crystal	symmetry	system	method	remark	calculated energy band gap [eV]	observed
CuNiO2	C2/m	spin-parallel state	SOGGA	-	0.00	CuNiO2 (phase not stated): band gap = 2.4 eV (sol-gel film, grain size 115 nm)
MgAl2Se4	I-42m	-	r²SCAN0	-	4.13	-
Mo2VSi2	P4/mbm	+1.2% biaxial strain in the (001) plane	LDA	-	0.00	-
MgPtNiIn	F-43m	at a pressure of 8 GPa	HSE06	-	0.00	-
C6H16O14	P-1	biaxially strained by -1.5% in the (001) plane	LDA	-	5.79	-
Hg3PbS2Se2	Cmm2	-	HSE06	doubtful: it relaxed to a cell whose proportions differ from the given one's by over 8%	1.11	-
ordered GeSe0.5Te0.5	-	ultrathin sheet	HSE12	-	1.02	-
Lu2MoWN6	R3	-	DD-r²SCANH	-	2.12	-
Ta2SnSe4	Imm2	+3.6% biaxial strain in (100), no Poisson relaxation	PBEsol	-	0.00	-
BeTe	F-43m	-0.8% biaxial strain in the (111) plane	HSE06	-	2.59	unstrained BeTe (zinc blende, F-43m): band gap = 2.8 eV (300 K, indirect, optical reflection)
InGaB2As4	P1	biaxially strained by -0.75% in the (001) plane	HSE06	-	0.90	-
CaO2	Pa-3	-	HSE12s	-	6.24	-
LaMnAl	Imma	-	PBEsol	-	0.00	-
Hf5Mn4Cu	P4/mmm	+2.4% uniaxial strain along [110]	HSEsol	-	0.00	-
TaHg3	P-6m2	-	PBEsol	-	0.00	-
V2MoO8	C2/m	-	HSE06	-	0.86	-
rock salt SnSe	Fm-3m	biaxially strained by +1.5% in the (111) plane	PBEsol	-	0.00	unstrained SnSe (Pnma): band gap = 0.88 eV (polycrystal, 95% dense, UV-Vis-NIR reflectance)
Pb4H6Cl10Si4	P-1	-2.4% uniaxial strain along [100]	TASK	-	2.79	-
Hf4FeGa	P4/mcc	-	r2SCAN	-	0.00	-
LiGaSnSe4	Ama2	-	r²SCANh	-	1.27	-
ZrPd3Ge2Si2	Pm	-	SG4	-	0.00	-
2H β-GaSe	-	uniaxial strain ∥ [11-20]: -2%	HSE06+D3	-	2.11	unstrained GaSe (P63/mmc): band gap = 2.0 eV
Nb3Ir	Pm-3n	biaxially strained by +2.4% in the (111) plane	HSE06	-	0.00	unstrained Nb3Ir (Pm-3n): band gap = 0 eV (a metal, no gap)
NbV4Rh	F-43m	+1.5% uniaxial strain along [001]	HSE06	-	0.00	-